First-principles data

Cs3Na2SnP3 (No. 64) / r2SCAN+rVV10 shifted to the HSE06 gap / calculated excess of the optical onset over the energy gap: 0.16 eV / photon energy hν at the 10 per micron onset of direct absorption: 2.56 eV / coefficient of direct absorption for 589 nm light: 0.95 per μm / ideal solar conversion efficiency of a 0.5 micron thick PV cell without phonon-assisted absorption: 18.9 %
Pd5SbSe (No. 123) / r²SCAN / CIELAB lightness L*: 77 / redness (a*): 2 / yellowness (b*): 3 / chroma in the CIE L*a*b* colour space: 3
Hf2FeCo2IrAl2 (No. 115) / r²SCAN / nearest-neighbour Hf–Co distance: 2.61 angstrom / nearest-neighbour Hf–Fe distance: 2.61 angstrom / nearest-neighbour Co–Al distance: 2.62 angstrom / nearest-neighbour Fe–Al distance: 2.62 angstrom / nearest-neighbour Ir–Al distance: 2.66 angstrom
Ti2AgIn4 (No. 139) / r²SCAN (remark: elastically unstable) / C11: 72.4 GPa / C12: 88.3 GPa / C13: 61.1 GPa / C33: 146 GPa / C44: 52.8 GPa / C66: 63.8 GPa
CaNiCuP2 (No. 119) / r²SCAN / incompressibility: 116 GPa
K2BaPu2O7 (I4/mmm) / r2SCAN+U / ΔEf: -2.84 eV/atom
Y6Ge3TeSe2 (No. 12) / r2SCAN+rVV10 / volume: 25.7 Å³ per atom
BiCl3 (No. 162) / r2SCAN+rVV10 shifted to the HSE06 gap / refractive index perpendicular to the c axis at 589 nm: 2.17 / index of refraction along c at a wavelength of 589 nm: 2.10
Cu2RuGa (No. 123) / r²SCAN / ⟨V_Bader⟩(Cu): 11.5 Å3 / ⟨V_Bader⟩(Ru): 16.0 Å3 / ⟨V_Bader⟩(Ga): 11.9 Å3
Pd6Ga2As (No. 189) / r²SCAN / modulus of rigidity: 38.4 GPa / tensile modulus: 107 GPa / Poisson's ratio (μ): 0.39 / calculated density: 10.5 g/cm³ / B: 159 GPa / A^U: 2.7
CaNi4Au8 (No. 139) / r²SCAN / nearest-neighbour Ni–Au distance: 2.61 angstrom / nearest-neighbour spacing d(Ni–Ni): 2.61 angstrom / nearest-neighbour Ca–Au distance: 2.99 angstrom
Ba2CeZnSe5 (Cmc21) / r2SCAN+rVV10 / average net Bader charge per Ba atom: 1.45 e / average net Bader charge per Ce atom: 1.84 e / average net Bader charge per Zn atom: 0.75 e / average net Bader charge per Se atom: -1.10 e
Ti5Zn (P-62m) / r²SCAN / Re(ε) at 633 nm: -3.1 / optical dielectric constant (imaginary part, 633 nm): 24
Pt2Ga (Pnma) / r²SCAN / volume: 14.9 Å³ per atom [experiment: Pt2Ga (Pmma): volume 14.74 Å³/atom (diffraction)]
Na6IrO6 (No. 148), 193Ir nuclear gamma resonance (NGR) spectrum / r²SCAN / δIS (Ir, rel. to Ir metal): 0.81 mm/s
TlPb5Cl11 (No. 12) / r2SCAN+rVV10 / calculated direct gap Eg,dir with spin-orbit coupling included: 2.68 eV